Computed values

r²SCAN+D3(BJ) gives rhombohedral indium telluride In₃Te₄ (#166) ((0001) biaxial strain, ε = +0.5%) a density of states within about 0.2 eV of the Fermi level of 0.203 states/eV per atom, an energy relative to the unstrained cell of 0.442 meV/atom and a mean in-plane stress, positive in tension of 0.395 GPa.
optB86b-vdW predicts that Al5AgS8 (F-43m) (remark: doubtful: it includes the strain energy of another functional's geometry) has a formation energy of -1.14 eV/atom.
WC predicts that hexagonal francium scandium telluride FrScTe₂ (#194) has a hole mass (harmonic mean over directions) of 0.342 m_e.
DFT (PBEsol) predicts that ThTlInF6 (P-6) (+1.5% biaxial strain in the (0001) plane) has a volume of 17.4 Å³/atom.
r²SCAN+rVV10 gives rhombohedral strontium lanthanum lead oxide SrLa₂PbO₆ (#148) a volume of 16.4 Å³/atom.
vdW-DF-C09 predicts that tetragonal La-Rh-Au compound LaRhAu₂ (#139) has a volume of 19.1 Å³/atom.
DFT (PBEsol) gives zinc-blende GaAs (F-43m) a volume of 22.7 Å³/atom. As measured, GaAs (F-43m) has a volume of 22.59 Å³/atom (diffraction).
DFT (PBEsol) predicts that tetragonal Sr₂Cu₂MgO₂Se₂ (#139) has a formation energy of -1.72 eV/atom.
HSE06 hybrid DFT gives monoclinic dimagnesium tricarbide (#12) (+1.2% axial strain in the [001] direction) a longest distance from C to its first shell of neighbours of 1.319 Å and a mean transverse strain of -0.419 %.
DFT (PBEsol) gives cubic Ti-Ir-Cd-Al compound TiIrCdAl (#216) an elastic constant C44 of 81.73 GPa and a Poisson's ratio (Hill average) of 0.412.
r²SCAN+rVV10 gives trigonal Hf₂SnSSe₅ (#156) a computed band gap of 0.70 eV.
PET-OMat-S (machine-learned potential) gives ZrNbIn (I4mm) (remark: doubtful: the cell is unstable against strain in DFT) an elastic constant C44 of 60.39 GPa and a Poisson's ratio (Hill average) of 0.375.